Calculated properties

compound & symmetry & system & experimental value & method & remark & total magnetic moment per atom [Bohr magnetons per atom] \\
\hline
CoNi3Cu2 & - & (0001) film, about 12 Å thick, with Ru for the outermost Ni & - & r2SCAN & - & 0.61 \\
NaTl$_{2}$CrCl$_{6}$ (sodium thallium chromium chloride) & P-3m1, no. 164 & (11-20) face, thickness t = 6.9 Å & - & PBEsol & - & 0.30 \\
Ti-Co-Al compound Ti$_{5}$Co$_{4}$Al & P4/mmm, no. 123 & - & - & r2SCAN & doubtful: it relaxed to a cell whose proportions differ from the given one's by over 8% & 0.47 \\
Cs$_{4}$RhO$_{4}$ (cesium rhodium oxide) & C2/m, no. 12 & (010) face, thickness t = 9.9 Å & - & AM05 & - & 0.33 \\
D03 Fe$_{3}$Ge & - & - & saturation moment per atom 1.323 μB (saturation magnetisation) & PBEsol & - & 1.29 \\
Fe-Al compound FeAl & Imma, no. 74 & - & - & SCAN+rVV10 & - & 1.09 \\
Ni$_{8}$Sb (nickel antimonide) & I4/mmm, no. 139 & (001) face, thickness t = 5.4 Å & - & PBEsol & - & 0.40 \\
rock-salt CrN & Fm-3m & (001) surface, 6.1 Å film & - & r2SCAN & not the ground state & 1.49 \\
FeRh$_{4}$Si$_{2}$ (iron rhodium silicide) & R-3m, no. 166 & (10-11) face, thickness t = 10.4 Å & - & vdW-DF-C09 & - & 0.59 \\
β1-UK2F6 & - & - & - & HSE06 & - & 0.22 \\
Fe-Co-Zn compound FeCoZn & - & (110) film, thickness ≈ 10 Å & - & PBEsol & - & 1.27 \\
BaRhBiO$_{6}$ (barium rhodium bismuth oxide) & P312, no. 149 & (11-20) face, thickness t = 10.8 Å & - & BEEF-vdW & - & 0.11 \\
CoCr$_{2}$Se$_{4}$ (cobalt chromium selenide) & C2/m, no. 12 & (001) face, thickness t = 16.3 Å & - & SOGGA & - & 0.96 \\
RhNiCu2 & C2/m & (010) surface, 7.7 Å film & - & BLYP & - & 0.19 \\
Fe-Co-Al compound FeCo$_{5}$Al$_{4}$ & P4/mmm, no. 123 & (110) face, thickness t = 8.0 Å & - & PBEsol & - & 0.50 \\
Cr-Ru-Ir-Ga compound CrRuIrGa & F-43m, no. 216 & (110) face, thickness t = 6.3 Å & - & r2SCAN & not the ground state; doubtful & 0.60 \\
Co-Pd-Ni compound Co$_{2}$Pd$_{2}$Ni$_{5}$ & C2/m, no. 12 & - & - & r²SCAN+rVV10 & - & 0.92 \\
Ca2MnBiO6 & C2/m & (010) surface, 8.3 Å film & - & r²SCAN+rVV10 & not the ground state & 0.27 \\
Ba$_{2}$RuO$_{2}$Se$_{2}$ (010) & C2/m, no. 12 & thickness t = 6.0 Å & - & r²SCAN+D3(BJ)-ATM & - & 0.19 \\
Hf-Ta-Mn compound HfTa$_{2}$Mn$_{3}$ & P4/mmm, no. 123 & (110) face, thickness t = 6.5 Å & - & PBEsol & - & 0.54 \\
Co-Pd-Ni compound CoPd$_{2}$Ni & R3m, no. 160 & (11-20) face, thickness t = 4.0 Å & - & PBEsol & - & 0.88 \\
Rb$_{2}$CuCl$_{2}$Br$_{2}$ (001) & Cmce, no. 64 & thickness t = 7.1 Å & - & r2SCAN & - & 0.14 \\
EuRu$_{2}$As$_{2}$ (europium ruthenium arsenide) & - & (101) film, thickness ≈ 8 Å & - & r2SCAN & - & 1.45 \\
PbMn$_{2}$O$_{6}$ (lead manganese oxide) & P-31m, no. 162 & (11-20) face, thickness t = 4.9 Å & - & PBEsol & not the ground state & 0.44 \\
Ir-Co compound Ir$_{5}$Co & P-62m, no. 189 & (10-10) face, thickness t = 12.1 Å & - & PBEsol & not the ground state & 0.30 \\
LaFeO$_{3}$ (lanthanum iron oxide) & R-3c, no. 167 & (11-20) face, thickness t = 8.2 Å & - & r2SCAN & - & 0.82 \\
Mn-Fe-Co compound Mn$_{2}$Fe$_{4}$Co & R3m, no. 160 & (11-20) face, thickness t = 4.9 Å & - & PBEsol & doubtful & 1.58 \\
Hf-Ta-Fe compound Hf$_{3}$TaFe$_{4}$ & P4/mmm, no. 123 & (110) face, thickness t = 4.3 Å & - & r2SCAN & - & 0.50 \\
Fe-Ni compound FeNi$_{5}$ & P4/mmm, no. 123 & (110) face, thickness t = 3.5 Å & - & SOGGA & - & 1.08 \\
YbFe4Ge2 & P42/mnm & (001) surface, 9.4 Å film & - & BEEF-vdW & 4f moments left out & 1.13 \\
BaV$_{2}$CoO$_{8}$ (barium vanadium cobalt oxide) & P-3, no. 147 & - & - & HISS & doubtful: the run may have ended in a false, metastable or unconverged electronic or spin state & 0.08 \\
Co-Ni-Cu compound Co$_{2}$Ni$_{2}$Cu & - & (10-10) film, approximately 8 Å thick, indexed in the unit cell of the ordered structure & - & PBEsol & - & 0.92 \\